Calculations on Na$_3$TeF (Pm-3m) (under biaxial strain of -2.4% in the (001) plane) with HSE12+SOC (remark: without LO-TO splitting) yield a maximum zone-center phonon frequency (no LO-TO splitting) of 278 cm⁻¹. Calculations on TiRh$_2$In (Fm-3m) with r²SCAN yield a crystallographic density D$_x$ of 9.858 g/cm³, a mean NN distance of 2.722 Å, a length of lattice vector a of 6.285 Å and an average Ti-site bond length (8 nearest neighbors) of 2.722 Å. Calculations on Sb$_4$AsPS$_4$ (Cm) with r2SCAN+SOC (remark: doubtful: it includes the strain energy of another functional's geometry) yield a heat of formation of -0.20 eV per atom. Calculations on V$_4$Te$_7$Se (P3m1) with HSE06+D3(BJ) yield a calculated energy gap of 0.00 eV. Calculations on K$_2$MgTiTe$_4$ (I-42m) with vdW-DF2 yield a frequency of the lowest Γ-point optical mode (negative values denote imaginary frequencies) of 49.37 cm⁻¹. Calculations on aluminum antimonate (AlSbO$_4$) (Cmcm) with GGA-PBEsol (remark: without LO-TO splitting) yield a maximum zone-center phonon frequency (no LO-TO splitting) of 828 cm⁻¹. With CAM-B3LYP, we obtain for CsRbCdZnF6 (F-43m) a transverse acoustic velocity v$_T$ in polycrystalline form of 2.464 km s⁻¹ and a θ$_D$^el of 324.9 K. With WC, we obtain for Lu$_4$CNO$_2$ (I4/mmm) a calculated energy gap of 0.00 eV. Calculations on silver metaborate (AgBO$_2$) (Cc) with GGA-PBEsol yield a cell volume per atom of 14.3 Å³/atom. Calculations on SnTiF$_6$ (Fm-3m) with PET-MAD-S 1.6 (machine-learned potential) yield a heat of formation of -3.18 eV per atom. Calculations on ScSI (R-3m) with optB88-vdW (remark: without LO-TO splitting) yield a maximum zone-center phonon frequency (no LO-TO splitting) of 312 cm⁻¹. Calculations on Ca$_2$C$_3$ (C2/m) with GGA-PBEsol yield a bulk modulus K of 86 GPa. Measurements on Ca2C3 (C2/m) find a bulk modulus of 84 GPa (monoclinic C2/m, synchrotron powder XRD on decompression). Calculations on Ba$_2$ZnO$_3$ (Immm) (lattice fixed to that of Sr$_2$ZnO$_3$) with LDA (remark: doubtful: the gap is so narrow that the bands may be crossed or inverted) yield a calculated E$_g$^dir of 0.108 eV. Calculations on MgNbPt$_2$ (P4/mmm) with PET-OMat-S (machine-learned potential) (remark: without LO-TO splitting) yield a maximum zone-center phonon frequency (no LO-TO splitting) of 298 cm⁻¹. Calculations on Mn$_3$Ag$_3$O$_4$ (R-3m) with r²SCAN (remark: not the ground state) yield a frequency of the lowest Γ-point optical mode (negative values denote imaginary frequencies) of -31.97 cm⁻¹. Calculations on orthorhombic InGaAl3Sb5 (Imm2) with GGA-PBEsol (remark: without LO-TO splitting) yield a maximum zone-center phonon frequency (no LO-TO splitting) of 326 cm⁻¹.